First-principles data

hcp Ag (P63/mmc), started as hcp by PW91 → density of states within about 0.2 eV of the Fermi level 0.282 states/eV per atom, mean Fermi velocity 13.53 10⁵ m/s, energy relative to the fcc structure 4.47 meV/atom
Al2SbPO8 (P222, #16) by PBE+D3(BJ) → density 3.094 g/cm³, mean distance to the nearest neighbour 1.725 Å, lattice constant a 4.818 Å, lattice constant b 5.382 Å, lattice constant c 6.928 Å, mean distance from the Sb site to its 4 nearest neighbours 1.928 Å
TeMoO6 (P4mm, #99) by DFT (PBEsol) → density 4.855 g/cm³, mean distance to the nearest neighbour 1.850 Å, lattice constant a 5.330 Å, lattice constant c 3.846 Å, mean distance from the Te site to its 5 nearest neighbours 1.903 Å
ordered GeS0.5Se0.5 (Pmn21, #31) by DFT (PBE) → calculated band gap 1.0 eV; vs observed: GeS0.5Se0.5 (alloy, Pnma): band gap 1.28 eV (optical absorption)
MoSeTe, free-standing 2D crystal by DFT (PBE) (remark: doubtful) → electron affinity 3.5 eV
Na3AsSe4 (P-421c, #114), (001)-plane biaxial strain: +1.5% by DFT (PBEsol) → strain normal to the (001) plane -1.233 %
AgCuAl2 (P2/m, #10), (001)-plane biaxial strain: +1.2% by DFT (PBE) (remark: without LO-TO splitting) → highest zone-center phonon frequency 328 cm-1
ordered InP0.25As0.75 (R3m, #160) by r2SCAN meta-GGA → lattice constant a 4.284 Å, lattice constant c 41.97 Å, density 5.340 g/cm³, mean distance to the nearest neighbour 2.610 Å
InGaSbAs (P3m1) by DFT-LDA → formation energy -0.1 eV/atom
ThHg2 (P63/mmc, #194), (10-10)-plane biaxial strain: -3.6% by DFT (PBEsol) (remark: without LO-TO splitting) → highest zone-center phonon frequency 138 cm-1
black arsenic by DFT-LDA → volume 21 Å³/atom; vs observed: volume 22.13 Å³/atom (diffraction)
β-LiAl (Fd-3m), +1.5% biaxial strain in the (001) plane by DFT (PBEsol) → lowest optical phonon at the zone centre (negative if imaginary) 262.9 cm⁻¹
InAuSb2 (P3m1) by DFT (PBEsol) → density 7.391 g/cm³, mean distance to the nearest neighbour 2.704 Å, lattice constant a 4.503 Å, lattice constant c 21.31 Å, mean distance from the Au site to its 4 nearest neighbours 2.664 Å
Sc4InAlN6 (Cm, #8), +5.4% shear, axes [100] and [010] by vdW-DF2 → calculated band gap 1.1 eV
Mg2CdCaSe4 (Cm, #8), (001)-plane biaxial strain: +3% by HSE06@PBE → calculated smallest direct gap 2.569 eV
FeB-type zirconium monosilicide, (001)-plane biaxial strain: -3% by DFT (PBEsol) → lattice constant a 6.737 Å, lattice constant b 3.658 Å, lattice constant c 5.363 Å, density 5.995 g/cm³, mean distance to the nearest neighbour 2.531 Å, shortest distance from Si to its first shell of neighbours 2.411 Å; vs observed: ZrSi (Pnma): a = 6.993, b = 3.784, c = 5.3 Å (powder, Debye-Scherrer XRD, on the paper's own axes); unstrained ZrSi (FeB type, Pnma): density 5.66 g/cm³
hcp gold (P63/mmc, #194) by PET-MAD-S 1.6 (machine-learned potential) (remark: without LO-TO splitting) → highest zone-center phonon frequency 129 cm-1
MnPO3 (C2/m) by HSE06 hybrid DFT → calculated smallest direct gap 5.150 eV, largest spin moment on one atom 4.564 μB
Nb2CN (Pm) by DFT (PBEsol) → volume 11 Å³/atom
ordered Mg0.5Zn0.5O (P3m1, #156), (0001)-plane biaxial strain: -1% by WC → energy relative to the unstrained cell 1.513 meV/atom, mean in-plane stress, positive in tension -2.061 GPa
Ti4H5 (P-42m, #111) by PET-OMat-S (machine-learned potential) → volume 9 Å³/atom
Cr2IrB2 (Pnnm, #58) by DFT (PBE) → largest spin moment on one atom 0.000 μB
9R lithium metal, +2% [0001] uniaxial strain by DFT (PBEsol) → lowest optical phonon at the zone centre (negative if imaginary) 84.89 cm⁻¹
Sb2FeAlO6 (C2/m, #12) by r2SCAN meta-GGA → calculated band gap 0.0 eV
Nd2Zn3Tl3 (Pmmm, #47), (010)-plane biaxial strain: -1.6% by DFT (PBE) → lattice constant a 4.445 Å, lattice constant b 4.789 Å, lattice constant c 9.239 Å, density 9.269 g/cm³, mean distance to the nearest neighbour 3.181 Å, shortest distance from Zn to its first shell of neighbours 3.153 Å
HfNi6Al (P4/mmm, #123) by DFT (PBEsol) (remark: doubtful) → density of states within about 0.2 eV of the Fermi level 0.633 states/eV per atom
CoPdFe (P-3m1, #164) by MACE-MPA-0 (machine-learned potential) (remark: without LO-TO splitting) → highest zone-center phonon frequency 227 cm-1
CdSiSeTe2 (R3m, #160), -3.6% (0001) biaxial strain, out-of-plane dimension fixed by rVV10 → calculated band gap 0.0 eV
Fe (Fm-3m) by DFT (PBEsol) → bulk modulus 314 GPa; vs observed: Fe (phase not stated): bulk modulus 170.7 GPa (140 K)
In2GaPAs2 (Imm2) by DFT-LDA → volume 25 Å³/atom
B1 yttrium antimonide by r2SCAN meta-GGA → volume 30 Å³/atom; vs observed: volume 29.28 Å³/atom (diffraction)
Lu2GaAlS5O (Cm, #8) by DFT (PBEsol) (remark: doubtful) → hole mass (harmonic mean over directions) 0.553 m_e